| crystal | symmetry | system | functional | remark | result | experiment |
|---|---|---|---|---|---|---|
| r-BN | - | under 1 GPa | r²SCAN+rVV10 | - | lattice constant a 2.500 Å; lattice constant c 9.474 Å; density 2.411 g/cm³; mean distance to the nearest neighbour 1.443 Å; shortest distance from B to its first shell of neighbours 1.443 Å; longest distance from B to its first shell of neighbours 1.443 Å | BN (r-BN, R3m) at ambient pressure: a = 2.504, c = 10.01 Å; BN (rhombohedral, R3m) at ambient pressure: density = 2.25 g/cm³ |
| C3 Nb3 Zr1 | R3m | - | r2SCAN | - | lattice constant a 3.179 Å; lattice constant c 31.22 Å; density 7.401 g/cm³; mean distance to the nearest neighbour 2.220 Å; shortest distance from Zr to its first shell of neighbours 2.276 Å; longest distance from Zr to its first shell of neighbours 2.276 Å | - |
| Zn4S3Te | Cm | - | r2SCAN | - | lattice constant a 14.61 Å; lattice constant b 3.944 Å; lattice constant c 6.804 Å; density 4.644 g/cm³; mean distance to the nearest neighbour 2.376 Å; β of the conventional cell 117.7 ° | - |
| SrCaIr4Ge4 | Cmmm | +1% biaxial strain in the (001) plane | r2SCAN | - | lattice constant a 5.969 Å; lattice constant b 10.66 Å; lattice constant c 5.885 Å; density 10.52 g/cm³; mean distance to the nearest neighbour 2.618 Å; shortest distance from Ge to its first shell of neighbours 2.460 Å | - |
| Cs1 H2 I1 | Pmmn | biaxial ε∥ = +2.4%, (001) plane | r2SCAN | - | lattice constant a 5.632 Å; lattice constant b 5.829 Å; lattice constant c 7.956 Å; density 3.329 g/cm³; mean distance to the nearest neighbour 1.980 Å; shortest distance from Cs to its first shell of neighbours 3.305 Å | - |
| D022 TaAl3 | I4/mmm | +1% biaxial strain in the (001) plane | r2SCAN | - | lattice constant a 3.874 Å; lattice constant c 8.471 Å; density 6.842 g/cm³; mean distance to the nearest neighbour 2.739 Å; shortest distance from Al to its first shell of neighbours 2.739 Å; longest distance from Al to its first shell of neighbours 2.870 Å | unstrained TaAl3 (D022, I4/mmm): a = 3.842, c = 8.553 Å; unstrained TaAl3 (I4/mmm): density = 7.02 g/cm³ (298 K) |
| MgCdPt2In2 | P-4m2 | +1% biaxial strain in the (001) plane | r2SCAN | - | lattice constant a 4.548 Å; lattice constant c 6.254 Å; density 9.709 g/cm³; mean distance to the nearest neighbour 2.753 Å; shortest distance from Cd to its first shell of neighbours 2.780 Å; longest distance from Cd to its first shell of neighbours 2.780 Å | - |
| zinc-blende CdTe | - | - | r2SCAN | - | lattice constant a 6.558 Å; density 5.653 g/cm³; mean distance to the nearest neighbour 2.840 Å; mean distance from Te to its 4 nearest neighbours 2.840 Å | a = 6.482 Å (zinc blende), density = 5.87 g/cm³ (cubic, 300 K) |
| CsInBr3 | Imm2 | - | r2SCAN | - | lattice constant a 9.326 Å; lattice constant b 14.79 Å; lattice constant c 6.521 Å; density 3.600 g/cm³; mean distance to the nearest neighbour 2.802 Å; shortest distance from Cs to its first shell of neighbours 3.654 Å | - |
| AlGa3TiO8 | Cm | at 5 GPa | r2SCAN | - | lattice constant a 11.87 Å; lattice constant b 2.979 Å; lattice constant c 9.397 Å; density 4.994 g/cm³; mean distance to the nearest neighbour 1.849 Å; shortest distance from Ti to its first shell of neighbours 1.893 Å | - |
| CrB-type VB | - | biaxial ε∥ = +2.4%, (100) plane | r2SCAN | - | lattice constant a 2.994 Å; lattice constant b 8.197 Å; lattice constant c 3.028 Å; density 5.518 g/cm³; mean distance to the nearest neighbour 2.032 Å; shortest distance from B to its first shell of neighbours 1.819 Å | VB (Cmcm): a = 3.06, b = 8.048, c = 2.972 Å (on the paper's own axes); unstrained VB (orthorhombic, Cmcm): density = 5.6 g/cm³ (theoretical density) |
| Al5 As4 In2 P3 | R3m | uniaxial strain ε = -4.5% along [0001] | r2SCAN | - | lattice constant a 4.082 Å; lattice constant c 66.20 Å; density 3.949 g/cm³; mean distance to the nearest neighbour 2.405 Å; shortest distance from Al to its first shell of neighbours 2.312 Å; longest distance from Al to its first shell of neighbours 2.464 Å | - |
| Cd6 Se5 Te1 | P3m1 | - | r2SCAN | - | lattice constant a 4.389 Å; lattice constant c 21.49 Å; density 5.543 g/cm³; mean distance to the nearest neighbour 2.671 Å | - |
| Br1 Cl2 H1 Rb4 | P2/m | uniaxial strain ε = +1% along [100] | HSE06 | - | lattice constant a 8.213 Å; lattice constant b 4.689 Å; lattice constant c 8.125 Å; density 2.779 g/cm³; mean distance to the nearest neighbour 3.294 Å; shortest distance from Cl to its first shell of neighbours 3.274 Å | - |
| Cl2 Hg1 O2 Sr2 | C2/m | - | r2SCAN | doubtful: two programs disagree under PBEsol | lattice constant a 11.92 Å | - |
| Cu1 La1 Si3 | Fmm2 | - | r2SCAN | doubtful: the k-mesh, or the interpolation on it, may be too coarse | lattice constant a 6.147 Å; lattice constant b 6.210 Å | - |
| Ag1 Au1 Cs2 S4 Ti1 | C222 | under 0.5 GPa | r2SCAN | - | lattice constant a 5.919 Å; lattice constant b 13.80 Å; lattice constant c 6.042 Å; density 5.026 g/cm³; mean distance to the nearest neighbour 2.616 Å; shortest distance from Ag to its first shell of neighbours 2.556 Å | - |
| Ga1 In1 Li2 S4 | I-4 | - | HSE06 | - | lattice constant a 5.638 Å; lattice constant c 10.77 Å; density 3.168 g/cm³; mean distance to the nearest neighbour 2.348 Å | - |
| Lu1 Se8 V2 Y1 | I-4 | biaxial ε∥ = +1.5%, (001) plane | r2SCAN | - | lattice constant a 6.487 Å; lattice constant c 14.30 Å; density 5.507 g/cm³; mean distance to the nearest neighbour 2.410 Å; shortest distance from V to its first shell of neighbours 2.300 Å; longest distance from V to its first shell of neighbours 2.304 Å | - |
| BeCd4Te5 | I-4 | - | r2SCAN | - | lattice constant a 10.04 Å; lattice constant c 6.389 Å; density 5.651 g/cm³; mean distance to the nearest neighbour 2.650 Å; mean distance from Cd to its 4 nearest neighbours 2.836 Å | - |
| rh-In₂O₃ | - | biaxial ε∥ = +0.75%, (11-20) plane | r2SCAN | - | lattice constant a 5.529 Å; lattice constant c 14.67 Å; density 7.173 g/cm³; mean distance to the nearest neighbour 2.131 Å; shortest distance from In to its first shell of neighbours 2.129 Å; longest distance from In to its first shell of neighbours 2.272 Å | unstrained In2O3 (R-3c): a = 5.487, c = 14.51 Å (diffraction); unstrained In2O3 (hexagonal, R-3c): density = 7.311 g/cm³ |
| Ac1 Cs1 S2 | R-3m | - | r2SCAN | - | lattice constant a 4.480 Å; lattice constant c 24.36 Å; density 4.989 g/cm³; mean distance to the nearest neighbour 3.166 Å; mean distance from S to its 3 nearest neighbours 3.024 Å | - |
| Ag1 Hf1 In1 Pd1 | F-43m | - | r2SCAN | - | lattice constant a 6.625 Å; density 11.59 g/cm³; mean distance to the nearest neighbour 2.869 Å | - |
| Au1 Cu1 Dy2 | Fm-3m | - | PBEsol | - | lattice constant a 6.993 Å; density 11.37 g/cm³; mean distance to the nearest neighbour 3.028 Å; shortest distance from Au to its first shell of neighbours 3.028 Å; longest distance from Au to its first shell of neighbours 3.028 Å | - |